When the (11-20) surface of AlB2-type CaGa2 [P6/mmm] (4.3 Å film) is calculated with PBE, the surface energy is 0.9 J/m2.
Experimentally, Ge (Fd-3m) has a volume of 22.63 Å³/atom (diffraction). When α-germanium is calculated with SevenNet-l3i5 (machine-learned potential), the volume is 24 Å³/atom.
When the (010) surface of K2PbSiTe4 [C2/m] (10.5 Å film) is calculated with PBE, the mean distance to the nearest neighbour is 2.943 Å, the distance between the film's outermost nuclei is 9.736 Å and the shortest distance between two atoms is 2.495 Å.
When the (110) surface of Mo2Pt3Pd [Pmm2] (6.7 Å film) is calculated with PBEsol, the computed band gap is 0.0 eV.
In experiments on MnO (R-3m), the ordered moment is 4.7 μB (NaCl type, rhombohedrally distorted, for Mn). When rhombohedral manganese monoxide [No. 166] is calculated with PBEsol+U, the largest spin moment on one atom is 4.606 μB.
We ran SCAN on Ta3VW2N6 [Pmm2] and found that its density of states within about 0.4 eV of the Fermi level is 0.330 states/eV per atom.
When orthorhombic W3SiGe5 [No. 42] is calculated with BLYP, the density of states within about 0.2 eV of the Fermi level is 0.248 states/eV per atom.
When a trigonal Ga2NP(11-20) slab [No. 156] (thickness t = 7.0 Å) is calculated with PET-OMAD-S (machine-learned potential), the surface energy is 0.5 J/m2.
When the neutral point defect Ge_i in cubic germanium(IV) nitride [No. 220] (Ge-rich case, periodic cell with 28 atoms) is calculated with PBE (remark: doubtful: it includes the strain energy of another functional's geometry), the formation energy is 8.0 eV.
We ran SCAN on monoclinic ordered W0.5Mo0.5Te2 [No. 11] (remark: doubtful: it includes the strain energy of another functional's geometry) and found that its formation energy is -0.1 eV/atom.
We ran LDA on the point defect Zr_Ta in monoclinic aluminium tantalate [No. 13] (site fraction 1/4) (remark: doubtful: the moment doesn't fit the electron count, so bands are partly filled on this k-mesh) and found that its net spin moment of the cell is 0.721 μB and its largest spin moment on one atom is 0.088 μB.
When monoclinic ordered Hf0.5Zr0.5Se2 [No. 11] is calculated with HSE06@PBE, the computed band gap is 0.9 eV.
When the neutral point defect Vac_Si (next to 6 As, 3 Co and 1 Ni) in rhombohedral CoNiSi2As2 [No. 160] (24-atom supercell) is calculated with r²SCAN+rVV10, the density of states within about 0.4 eV of the Fermi level is 0.436 states/eV per atom.
When the (100) surface of LiMnAs [P4/nmm] (9.6 Å film) is calculated with MACE-MPA-0 (machine-learned potential) (remark: not the ground state), the surface energy is 0.6 J/m2.
When the (10-11) surface of Ni3Au2 [R-3m] (4.7 Å film) is calculated with EAM (force field), the surface energy is 1.4 J/m2.
When Zr2AlN [P63/mmc] is calculated with r2SCAN, the density of states within about 0.4 eV of the Fermi level is 0.366 states/eV per atom.